Task: estimate the r²SCAN+rVV10 result for the promethium mercury selenide Pm$_{4}$HgSe$_{3}$ in I4/mmm.
Answer: bulk modulus B$_{0}$ 76 GPa

Q: What does DFT-r2SCAN give for an isolated Cd solute atom in ruthenium silicide Ru$_{3}$Si in P4/mmm?
A: The Cd solution enthalpy is 0.48 eV, the Cd solution enthalpy at saturation is 0.48 eV and the relaxation volume of the Cd solute is 5.7 Å3.

Q: What does DFT-HSE06 give for cesium strontium bromide in Pnma?
A: The calculated smallest direct gap is 5.88 eV.

Task: estimate the r²SCAN+rVV10 result for Hg$_{4}$TeSe$_{3}$ in I$\bar{4}$2m.
Answer: mean specific surface energy of the Wulff polyhedron 0.287 J/m², Wulff area fraction of the main facet family 40 %, degree of flatness of the equilibrium particle shape 1.23, crystal elongation from the Wulff construction 1, degree of sphericity of the equilibrium crystal habit 0.93 and formation energy of a 5 nm nanoparticle -0.137 eV atom⁻¹

Q: What does DFT-r2SCAN give for Bi$_{8}$CoIn$_{3}$Nb$_{4}$O$_{28}$ (112) in P2 (NM calculation)?
A: The surface formation energy is 0.90 J/m².

Task: estimate the DFT-HSE06 result for cerium(IV) germanate in I4$_{1}$/amd.
Answer: optical permittivity ε$_{opt}$ 4.42, lowest optical phonon frequency at Γ 110 1/cm and highest phonon frequency at Γ with the non-analytical term correction 847 1/cm

Task: estimate the r²SCAN+rVV10, averaged at 300 K result for brownmillerite-type Sr$_{2}$In$_{2}$O$_{5}$.
Answer: direction-averaged hole mass 0.76 m₀

Q: What does a hybrid's calculation of manganese's light (HSE06 ΔSCF on r²SCAN+U's structure, scaled to measurement) give for the magnesium zinc selenide MgZnSe$_{2}$ in Pmn2$_{1}$?
A: The E$_{em}$(Mn²⁺) is 2.194 eV.

Task: estimate the HSE06+D3 result for the cesium praseodymium mercury selenide CsPrHgSe$_{3}$ in Cmcm.
Answer: mass density 6.31 g/cc and energy above the lowest-energy combination of other phases -4 meV per atom
Experimentally, it has a density of 6.153 g/cm³ (orthorhombic, 153 K, calculated from X-ray cell).

Q: What does DFT-r2SCAN give for the calcium beryllium oxide CaBeO$_{2}$ in I$\bar{4}$2d?
A: The magnetic moment per atom is 0.00 Bohr magnetons per atom.

Task: estimate the DFT-r2SCAN result for zirconium nickel tin in P6$_{3}$mc.
Answer: cell volume per atom 18.5 Å³/atom
Experiment gives ZrNiSn (F-43m) a volume of 19.04 Å³/atom (diffraction).

Task: estimate the r²SCAN+rVV10 result for lithium orthothioborate in Pnma.
Answer: magnetic moment per atom 0.00 Bohr magnetons per atom

Task: estimate the DFT-HSE06 result for Ba$_{4}$MgSi$_{2}$N$_{6}$ in Fddd.
Answer: magnetic moment per atom 0.00 Bohr magnetons per atom

Q: What does DFT-r2SCAN give for Hf3Zr9O4 in R32?
A: The magnetic moment per atom is 0.00 Bohr magnetons per atom.

Task: estimate the r²SCAN+rVV10 result for Tl4CdI6 in P4/mnc.
Answer: magnetic moment per atom 0.00 Bohr magnetons per atom

Q: What does DFT-r2SCAN give for beta-silver metavanadate in Cm?
A: The formation energy from the elements is -1.87 eV atom⁻¹.

Q: What does DFT-r2SCAN give for the (10$\bar{1}$0) surface of hafnium titanium nitride HfTi$_{2}$N in P6$_{3}$/mmc?
A: The surface formation energy is 2.04 J/m².

Task: estimate the DFT-r2SCAN result for Zn$_{16}$SnSi$_{16}$Sb$_{31}$ (111) in C2.
Answer: surface formation energy 0.67 J/m²

Q: What does HSEsol give for Mg$_{7}$Cd$_{8}$BeTe$_{8}$Se$_{8}$ in P1?
A: The calculated E$_{gap}$ is 1.71 eV.

Q: What does r²SCAN+U give for Cu$_{2}$NiSiO$_{5}$ in C2/m?
A: The magnetic moment per atom is 0.00 Bohr magnetons per atom.

Task: estimate the r²SCANh result for Ba$_{8}$Zn$_{15}$GeO$_{24}$ in Fmm2.
Answer: cell volume per atom 13.4 Å³/atom

Q: What does DFT-PBEsol give for aluminum diboride in P6/mmm (face: (0 0 1))?
A: The mean specific surface energy of the Wulff polyhedron is 1.72 J/m², the degree of flatness of the equilibrium particle shape is 1.45, the crystal elongation from the Wulff construction is 1, the degree of sphericity of the equilibrium crystal habit is 0.92, the formation energy of a 5 nm nanoparticle is 0.049 eV atom⁻¹ and the proportion of the equilibrium crystal habit covered by {001} faces is 20 %.

Q: What does DFT-r2SCAN give for the lanthanum aluminum carbide La$_{3}$AlC$_{3}$ in Pnma?
A: The formation energy from the elements is -0.18 eV atom⁻¹.

Q: What does DFT-HSE06 give for MnSi8As7S8 in P1?
A: The calculated E$_{gap}$ is 0.61 eV.